{"compound": "VWO4", "space_group": "Imm2", "method": "r²SCAN", "net magnetic moment [μB per atom]": 0.50}
{"compound": "CdO", "space_group": "I4/m", "system": "+3.6% uniaxial strain along [100]", "method": "r²SCAN", "energy relative to the unstrained cell [meV/atom]": 3.774, "uniaxial stress, positive in tension [GPa]": 1.980}
{"compound": "Zn2Ge2P3Sb", "space_group": "C2", "system": "-3.6% uniaxial strain along [010]", "method": "HSE", "remark": "without LO-TO splitting", "highest zone-center phonon frequency [cm⁻¹]": 385}
{"compound": "ZrSc2Se4", "space_group": "Cmmm", "method": "PET-OMat-S (machine-learned potential)", "bulk modulus [GPa]": 64}
{"compound": "CrVSe2", "space_group": "P-4m2", "method": "rVV10", "formation energy [eV per atom]": -0.43}
{"compound": "epsilon-Bi2O3", "system": "+3% biaxial strain in the (100) plane", "expt.": "unstrained Bi2O3 (Pccn): volume 17.62 Å³/atom (293 K, diffraction)", "method": "MACE-MPA-0 (machine-learned potential)", "remark": "doubtful: it relaxed to a cell whose proportions differ from the given one's by over 8%", "volume [Å³ per atom]": 20.9}
{"compound": "NbTa2VC4", "space_group": "P4/mmm", "method": "mBEEF", "formation energy [eV per atom]": -0.53}
{"compound": "Al3PAs2", "space_group": "P3m1", "method": "r²SCAN", "remark": "without LO-TO splitting", "highest zone-center phonon frequency [cm⁻¹]": 454}
{"compound": "BiAu2In", "space_group": "Pm", "method": "r²SCAN", "remark": "doubtful: it relaxed to a cell whose proportions differ from the given one's by over 8%", "bulk modulus [GPa]": 80}
{"compound": "NbHf2TiC4", "space_group": "Pmm2", "system": "on the lattice of TiTa2NbC4", "method": "optPBE-vdW", "computed band gap [eV]": 0.00}
{"compound": "FeEu2H6", "space_group": "Fm-3m", "system": "-1% biaxial strain in the (001) plane", "method": "r²SCAN", "net magnetic moment [μB per atom]": 1.56}
{"compound": "WSn2", "space_group": "I4/mcm", "method": "OFR2", "volume [Å³ per atom]": 20.5}
{"compound": "GaPOSeS2", "space_group": "P1", "method": "r²SCAN+D3(BJ)", "remark": "doubtful", "hole mass (harmonic mean over directions) [m_e]": 1.372}
{"compound": "HfTi2Zn", "space_group": "P4/mmm", "method": "GGA-PBEsol", "computed band gap [eV]": 0.00}
{"compound": "Y2Sc2Se3S", "space_group": "Pm", "method": "HSE", "density of states within about 0.4 eV of the Fermi level [states/eV per atom]": 0.233, "highest zone-centre vibration of the computed cell [cm⁻¹]": 330.2, "energy of mixing from YScSe2 and YScS2 in the R3m structure [meV/atom]": -16.58}
{"compound": "Hg4TeSe3", "space_group": "P-43m", "method": "GGA-PBEsol", "remark": "metallic, and in good metals electrons carry most of the heat; the lattice part leaves out scattering by electrons, so may be too high", "mean lattice thermal conductivity at 300 K [W/(m K)]": 0.738, "mean lattice thermal conductivity at 300 K with a single isotope of each element [W/(m K)]": 0.739}